Simulation summary

Q: What does DFT-LDA give for cubic GaSb [Fm$\bar{3}$m]?
A: The volume per atom is 23 Å^3/atom.

Task: estimate the PET-OMat-S (machine-learned potential) result for cubic SnZrSrBaO$_6$ [F$\bar{4}$3m] (uniaxial [001] strain of +3%).
Answer: volume per atom 15 Å^3/atom

Task: estimate the GGA-PBEsol result for rhombohedral Fe$_3$PdIr$_3$ [R3].
Answer: volume per atom 13 Å^3/atom

Q: What does GGA-PBEsol give for tetragonal Zn$_2$Mg$_3$O$_5$ [I4/mmm]?
A: The volume per atom is 10 Å^3/atom.

In the lab, unstrained ScN (Fm-3m) shows a volume of 10.94 Å³/atom (diffraction).
Task: estimate the PET-OMat-S+D3(BJ) (machine-learned potential) result for B1 ScN (biaxially strained by +3.6% in the (001) plane).
Answer: volume per atom 12 Å^3/atom

Experimentally, AlAgTe2 (I-42d) has a volume of 29.31 Å³/atom (diffraction).
Q: What does DFT-LDA give for rhombohedral AlAgTe$_2$ [R3m]?
A: The volume per atom is 24 Å^3/atom.

Q: What does PET-OMat-S+D3(BJ) (machine-learned potential) give for trigonal Sn$_4$ZrS$_{10}$ [P$\bar{3}$m1] (biaxially strained by +1.6% in the (0001) plane)?
A: The volume per atom is 23 Å^3/atom.

Task: estimate the GGA-PBE result for Ti3SiO8 [C2/m].
Answer: volume per atom 10 Å^3/atom

Q: What does PET-OMat-S (machine-learned potential) give for orthorhombic Ni$_5$Pt$_3$CoFe$_3$ [Pmmm]?
A: The volume per atom is 12 Å^3/atom.

Task: estimate the PET-MAD-S 1.6 (machine-learned potential) result for orthorhombic MoVSi$_2$ [Pmmm].
Answer: volume per atom 13 Å^3/atom

Task: estimate the PET-OMAD-S (machine-learned potential) result for orthorhombic Ti$_3$WSi$_4$ [Pmm2] (biaxially strained by +0.5% in the (010) plane).
Answer: volume per atom 15 Å^3/atom

Q: What does GGA-PBE give for rhombohedral Ni$_2$Co$_3$Si$_{10}$ [R$\bar{3}$m] (biaxially strained by -1.6% in the (11$\bar{2}$0) plane)?
A: The volume per atom is 13 Å^3/atom.